DFT results

Compound, Space group, Case, observed, Method, Result
Ag₃Au₃Sn₂, "R3m, #160", in the Ag₃Cu₃Sn₂ lattice, -, DFT (PBE), density of states N(E) averaged over approximately E_F ± 0.2 eV 0.245 states/eV per atom
Ag₅CuSn₂, "Pm, #6", -, -, PET-OMat-S (machine-learned potential), E_f 0.01 eV/atom
Rb2K2Se3S3, Cm, -, -, HSE06+D3(BJ), theoretical band gap 1.80 eV
MoSeS, "C2/m, #12", +2% (100) biaxial strain, -, PBE+D3(BJ), orientationally averaged effective hole mass (harmonic average) 0.726 m₀; energy relative to the unstrained structure 10.66 meV atom⁻¹; mean in-plane normal stress in the tension-positive convention 4.623 GPa
Rb₂Nb₄Cr₂O₁₃, "C2/m, #12", -, -, PBE+U, net magnetization 0.00 μB/atom
tetragonal perovskite SrRuO₃, "I4/mcm, #140", +1.6% (001) biaxial strain, unstrained SrRuO3 (Pnma): volume 12.08 Å³/atom (diffraction), MACE-MPA-0 (machine-learned potential), atomic volume 12.7 Å^3/atom
VSi, "Cmmm, #65", -, -, AM05, density of states N(E) averaged over approximately E_F ± 0.2 eV 0.725 states/eV per atom
CsRbPb₂Br₆, "P4/mmm, #123", -, -, DFT (PBEsol), E_f -1.37 eV/atom
Mo4Se7Te, Cm, -, -, optB88-vdW, atomic volume 23.0 Å^3/atom
B1 KF, -, -, "band gap 11.0 eV (rock-salt, approximate)", GW (G0W0@PBEsol), theoretical minimum vertical band gap 9.543 eV
epsilon-ZrH₂, "I4/mmm, #139", at p = 4 GPa, ZrH2 (I4/mmm) at ambient pressure: volume 9.09 Å³/atom (diffraction), DFT (PBEsol), atomic volume 8.7 Å^3/atom
TiZrO4, R-3m, at 20 GPa, -, DFT (r2SCAN), atomic volume 9.5 Å^3/atom